Simulation summary

PBE predicts that cubic BaZrO3 in Pm-3m has a calculated widest band gap in the vicinity of the Fermi level of 3.168 eV and a calculated E_LUMO − E_HOMO of 3.168 eV. Experiment gives it a band gap of 4.8 eV (cubic perovskite, powder, UV-visible spectroscopy).
r2SCAN gives the (001) surface of In2WO6 in P42/mnm (4.8 Å film) an E_vac − E_CBM of 3.82 eV.
MACE-MPA-0 (machine-learned potential) gives V substituting for Ti (site 1 of 3) in Ti3HfCN3 in R3m (under +4.5% of biaxial strain in the (0001) plane, 1 in 12) an energy of substitution of 1.59 eV.
HSE06 gives the thortveitite-type zinc pyrovanadate (110) surface (thickness t = 5.0 Å) a calculated band-gap energy of 3.98 eV.
PBE+D3(BJ) predicts that a sheet of Ti4N4Cl3Br in Fmm2 (2 layers) (remark: doubtful) has an E_vac − E_CBM of 6.13 eV.
MACE-MPA-0 (machine-learned potential) predicts that rhombohedral Sc2AlBiO6 in R3, rhombohedral has an E_form of -2.91 eV per atom.
AM05 predicts that a Pb substitutional on Sb (Pb_Sb) in rhombohedral Y2Pt2BiSb in R3m, rhombohedral (1 out of 4) has a calculated E_LUMO − E_HOMO of 0.000 eV.
PBE predicts that the tetragonal lanthanum copper oxytelluride (100) surface in P4/nmm, tetragonal (thickness t = 4.2 Å) has an E_vac − E_CBM of 2.68 eV.
LDA predicts that the Ruddlesden-Popper barium orthostannate (001) surface (thickness t = 6.6 Å) has an E_vac − E_CBM of 1.47 eV.
r²SCAN+rVV10 predicts that a sheet of W2S3Se in Pmn21 (1 layer) (remark: doubtful) has a valence band maximum below the vacuum level of 5.52 eV.
r2SCAN gives S substituting for Sb in Ga3As2Sb in P3m1 (1 in 4) (remark: doubtful) an energy of substitution of -0.33 eV.
MACE-MPA-0 (machine-learned potential) predicts that the monoclinic Ag2Ni3Sn2 (010) surface in Cm, monoclinic (thickness t = 10.0 Å) has a surface formation energy of 0.94 J m⁻².
PBEsol gives Pt2GeSi in P4mm a lowest q = 0 optical phonon frequency ν_opt (minus sign if imaginary) of 83.74 cm⁻¹.
LDA gives the (110) surface of chalcopyrite AgGaS2 in I-42d (8.2 Å film) a valence band maximum below the vacuum level of 6.19 eV.
PBE predicts that a substitutional Ta dopant (Ta_V) in body-centered cubic vanadium (1 out of 32) has a density of electronic states g(E) within roughly 0.4 eV on either side of the Fermi level of 1.617 states/eV per atom.
PBE predicts that MgO in Fm-3m has a cell parameter a of 4.254 Å, a mass per unit volume of 3.479 g/cm^3, an average nearest-neighbor distance of 2.127 Å and a shortest interatomic distance of 2.127 Å. In experiments on it, a = 4.213 Å (face-centred cubic) and the density is 3.6 g/cm³ (periclase, specific gravity).
r²SCAN+rVV10 predicts that a neutral O vacancy (V_O) (site 1 of 3) in orthorhombic LiCr3O8 in Pnnm, orthorhombic (relative to the pure elements, supercell of 48 atoms) (remark: not the ground state; doubtful: it includes the strain energy of another functional's geometry) has a formation energy E_f of 4.09 eV.
HSE06@PBE gives hexagonal Al5BN6 in P-62m, hexagonal a calculated band-gap energy of 3.33 eV.
HSE06@PBE predicts that a 2D form of orthorhombic GeAsSe in Pnna, orthorhombic (2L) has a valence band maximum below the vacuum level of 6.15 eV.
PBE gives the tetragonal ordered Sc0.6In0.2Al0.2N (110) surface in I4mm, tetragonal (thickness t = 8.9 Å) an E_vac − E_CBM of 3.01 eV.
PBE gives an As substitutional on Ge (As_Ge) (next to 3 Ge and 1 Si) in trigonal Ge3Si2C in P3m1, trigonal (1 out of 12) a density of electronic states g(E) within roughly 0.4 eV on either side of the Fermi level of 0.139 states/eV per atom.
PBE gives the orthorhombic HfTiN (100) surface in Cmmm, orthorhombic (thickness t = 13.9 Å) a density of electronic states g(E) within roughly 0.2 eV on either side of the Fermi level of 0.632 states/eV per atom.
PBE+D3 gives monoclinic ordered Ga0.75Al0.25As0.5P0.25Sb0.25 in Pm, monoclinic an E_mix (ref. Ga3AlAs3Sb and Ga3AlP3Sb, both Pmm2) of 6.032 meV atom⁻¹.
optB88-vdW gives a Ga substitutional on Si (Ga_Si) (next to 3 Mo, 5 Si, 1 Ta and 1 Ti) in orthorhombic TiTaMo2Si8 in C222, orthorhombic (with 6.25% gallium) a density of electronic states g(E) within roughly 0.4 eV on either side of the Fermi level of 0.368 states/eV per atom.
PBE0@PBE predicts that the monoclinic ordered In0.25Ga0.25Al0.5N (010) surface in Cm, monoclinic (thickness t = 8.1 Å) has a valence band maximum below the vacuum level of 6.68 eV.
PBE predicts that the (001) surface of NiAl in Pmmn (5.1 Å film) has a surface formation energy of 1.17 J m⁻².
PBEsol gives kesterite CZTSe in I-4, tetragonal an E_form of -0.37 eV per atom. In the lab, it shows a formation enthalpy of -392 kJ/mol (calorimetry of direct synthesis from the elements).
AM05 gives the rhombohedral ordered W0.8Mo0.2 (0001) surface in R-3m, rhombohedral (thickness t = 9.1 Å) a work function Φ of 3.74 eV.
PBEsol predicts that cubic TaAl12 in Im-3, cubic (remark: doubtful) has a density of electronic states g(E) within roughly 0.4 eV on either side of the Fermi level of 0.467 states/eV per atom.
PBE gives CuAu-ordered AlGaAs2 in P-4m2 a mass per unit volume of 4.304 g/cm^3, an average nearest-neighbor distance of 2.486 Å, an average distance between Ga and its 4 nearest neighbours of 2.498 Å and an average distance between Al and its 4 nearest neighbours of 2.482 Å.
PBE predicts that a (100) slab of ordered W0.4Mo0.6 (~13 Å slab cut parallel to {211} of the cubic parent structure, with Nb occupying the outermost Mo sites) has a work function Φ of 3.66 eV.
HSE06@PBE predicts that the 2H-gallium phosphide (10-10) surface (thickness t = 13.4 Å) has a calculated E_g (direct) of 2.225 eV. In the lab, GaP (P63mc) shows a band gap of 2.19 eV (nanostructure, film, 10 K, photoluminescence excitation).